Within HSE06@PBE, a sheet of CdZnCl4 is found to have an ionization potential of 8.87 eV.
trigonal BaAlGeH (space group P3m1, trigonal) ([0001] axis strained uniaxially by -0.75%) was studied in r2SCAN, where its V/N equals 21.5 Å^3/atom. Measurements on unstrained BaAlGeH (P3m1) find a volume of 21.32 Å³/atom (300 K, diffraction).
Within PBE, orthorhombic RuNbO4 (space group Cmmm, orthorhombic) (+0.75% [100]/[010] shear strain) is found to have an electronic DOS in a window of about ±0.2 eV centered on the Fermi energy of 0.569 states/eV per atom, a spin polarisation near the Fermi level of -45.12 %, a largest on-site spin moment of 0.802 Bohr magnetons, an energy relative to the unstrained structure of 0.050 meV per atom and a shear stress of 0.193 GPa.
Within MACE-MPA-0 (machine-learned potential), trigonal ordered Sn0.2Si0.8C (space group P3m1, trigonal) (biaxially strained by +1.5% in the (0001) plane) is found to have a V/N of 11.9 Å^3/atom.
orthorhombic BiPd (space group Cmc21, orthorhombic) was studied in PET-MAD-S 1.6 (machine-learned potential), where its V/N equals 21.5 Å^3/atom. Experiment gives BiPd (Cmc21) a volume of 20.90 Å³/atom (diffraction).
orthorhombic ordered InP0.75As0.25 (space group Amm2, orthorhombic) was studied in TPSS, where its theoretical bandgap equals 0.48 eV.
A sheet of GeSe was studied in r2SCAN (remark: doubtful: it relaxed to a cell whose proportions differ from the given one's by over 8%), where its theoretical bandgap equals 1.78 eV.
Within SevenNet-l3i5 (machine-learned potential), orthorhombic FeCoPdNi (space group Pmmm, orthorhombic) is found to have an incompressibility of 163 GPa.
Within r2SCAN+rVV10, rhombohedral GeSb2Te4 (space group R-3m, rhombohedral) ([1-100] axis strained uniaxially by +2%) is found to have a theoretical bandgap of 0.00 eV.
cubic VNi3N (space group Pm-3m, cubic) was studied in SevenNet-l3i5 (machine-learned potential), where its incompressibility equals 239 GPa.
Within PBEsol, tetragonal Pt2Si (space group I4/mmm, tetragonal) (+3.6% biaxial (110) strain at constant perpendicular cell length) is found to have a minimum optical phonon frequency ω_min at the Γ point (imaginary modes negative) of 106.8 cm-1.
Within PBE, CdO (space group Fm-3m) is found to have a V/N of 13.7 Å^3/atom. Experiment gives CdO (Fm-3m) a volume of 12.94 Å³/atom (diffraction).